DFT results

Crystal; Space group; Case; Method; Remark; Volume per atom [A^3/atom]; expt.
rhombohedral ZrSi3C4; R3m, #160; -; GFN1-xTB (tight binding); -; 12.6; -
rock-salt HfC; -; +1% biaxial strain parallel to (001); PET-OMAD-S (machine-learned potential); -; 12.5; -
monoclinic Zr2Ti3N5; C2/m, #12; +0.75% biaxial strain parallel to (001); PET-OMAD-S (machine-learned potential); -; 10.4; -
tetragonal CoNiSi2; P4/mmm, #123; -; DFT (LDA); -; 10.4; -
B1 BaSe; -; at 1.5 GPa; DFT-PBEsol; -; 34.2; BaSe (Fm-3m) at ambient pressure: volume = 35.94 Å³/atom (diffraction)
Tm5Mn2In4; Pbam; -; DFT-PBE; -; 23.6; -
V2Fe2Nb2Sn5; Ibam; -; DFT-PBE; -; 18.1; -
monoclinic CuZr; Cm, #8; -; DFT-PBE; -; 17.6; -
hexagonal W5Ge3; P6_3/mcm, #193; -1% biaxial strain parallel to (10-10); DFT-PBEsol; -; 14.9; -
tetragonal CSi9; I-4m2, #119; -; GFN1-xTB (tight binding); -; 19.4; -
orthorhombic HfWSiPd; Pmmm, #47; at 10 GPa; SevenNet-l3i5 (machine-learned potential); doubtful: it relaxed to a cell whose proportions differ from the given one's by over 8%; 15.2; -
tetragonal Sr3Hf2ZrO9; P4/mmm, #123; +3% biaxial strain parallel to (001); DFT-r2SCAN; -; 14.7; -
hexagonal NbPbS2; P6_3/mmc, #194; -; DFT-r2SCAN; -; 22.1; -
Cs2PbSnI6; P4/m; -; RPBE; -; 51.4; -
MoTiAgAl6; P2; at 7.5 GPa; EAM (force field); -; 16.0; -
rhombohedral FeCo3GeSi3; R3, #146; -; DFT-PBE; -; 11.3; -